Computed values

With DFT-PBE, we obtain for hexagonal V9W4As (P63/mmc) a volume of 15.5 Å³ per atom.
Measurements on unstrained SrNbO3 (Pnma) find a volume of 13.07 Å³/atom (diffraction). With WC, we obtain for cubic perovskite SrNbO3 (Pm-3m) (+0.5% biaxial strain in the (001) plane) a volume of 13.2 Å³ per atom.
Calculations on cubic Sn5Ge3 (P-43m) with DFT-r2SCAN yield a volume of 30.4 Å³ per atom.
Experiment gives Ta2O5 (Pmmm) at ambient pressure a volume of 12.73 Å³/atom (diffraction). With DFT-PBEsol, we obtain for Ta2O5 (Cmmm) (at 7.5 GPa) a volume of 13.4 Å³ per atom.
With DFT-PBEsol, we obtain for monoclinic Hf2TiC3 (P2/m) a volume of 11.5 Å³ per atom.
Experimentally, unstrained HfO2 (P21/c) has a volume of 11.53 Å³/atom (diffraction). Calculations on t-hafnium(IV) oxide (+1.2% uniaxial strain parallel to [001]) with DFT-PBEsol yield a volume of 11.0 Å³ per atom.
With rigid-ion Morse (force field), we obtain for trigonal Mg3Zn5O8 (P3m1) (P3m1-ordered, unlike-pair fraction 38%) a volume of 11.8 Å³ per atom.
With DFT-PBE, we obtain for tetragonal TeSO6 (I4/mmm) (external pressure of 7.5 GPa) a volume of 13.2 Å³ per atom.
With CHGNet 0.3.0+D3(BJ) (machine-learned potential), we obtain for AlIn2Ga3As6 (P31m) a volume of 24.5 Å³ per atom.
Calculations on Sn2STe (Cm) (-1% uniaxial strain along [100]) with PET-MAD-S 1.6 (machine-learned potential) yield a volume of 29.2 Å³ per atom.
With DFT-PBE, we obtain for trigonal CoCu5Sn6 (P-3m1) (+2% uniaxial strain parallel to [1-100]) a volume of 19.0 Å³ per atom.
With SevenNet-0 (machine-learned potential), we obtain for hexagonal AgIn (P-6m2) a volume of 21.6 Å³ per atom.
With rVV10, we obtain for TaWMoS6 (P3m1) (-1.5% biaxial strain in the (0001) plane) a volume of 18.5 Å³ per atom.
With MACE-MPA-0 (machine-learned potential), we obtain for Ti3Ta3Al2C4 (P3m1) a volume of 13.0 Å³ per atom.
In experiments on unstrained GaN (P63mc), the volume is 11.52 Å³/atom (diffraction). With DFT (LDA), we obtain for zinc-blende gallium mononitride (F-43m) (+2.4% uniaxial strain parallel to [001]) a volume of 11.3 Å³ per atom.
Calculations on monoclinic MnFe5Co (Cm) ((100) in-plane biaxial strain of +1%) with DFT-PBE yield a volume of 11.6 Å³ per atom.
With DFT (LDA), we obtain for cubic HfZr3N4 (Pm-3m) a volume of 11.6 Å³ per atom.
With PET-OMAD-S (machine-learned potential), we obtain for rhombohedral PtNi3Al4 (R3) (-1% uniaxial strain parallel to [0001]) a volume of 12.6 Å³ per atom.
Calculations on rhombohedral PbMgS2 (R3m) with PET-MAD-S 1.6 (machine-learned potential) yield a volume of 28.0 Å³ per atom.
Calculations on trigonal InGaN2 (P3m1) (-3% uniaxial strain parallel to [11-20]) with SevenNet-l3i5 (machine-learned potential) yield a volume of 13.7 Å³ per atom.
Calculations on Al2S3 (R-3c) (+2% biaxial strain in the (0001) plane) with SevenNet-l3i5 (machine-learned potential) yield a volume of 18.0 Å³ per atom.
With DFT-PBEsol, we obtain for hexagonal InBiS2 (P-6m2) a volume of 27.9 Å³ per atom.
With r²SCAN+rVV10, we obtain for orthorhombic GaB3As4 (Imm2) (external pressure of 3 GPa) a volume of 18.4 Å³ per atom.
With DFT (LDA), we obtain for HfZrTiN3 (P3m1) a volume of 10.7 Å³ per atom.